HSEsol run on magnesium iodide [R-3m], (0001) biaxial strain, ε = +1.5% finished: calculated direct band gap = 4.446 eV
TPSS run on M'-yttrium tantalate [P2/c], under biaxial strain of +1% in the (100) plane, other dimensions fixed finished: calculated direct band gap = 4.532 eV; vs experiment: unstrained YTaO4 (C2/c): optical gap = 5.0 eV (single crystal, absorption edge from Tauc plots of polarized transmittance)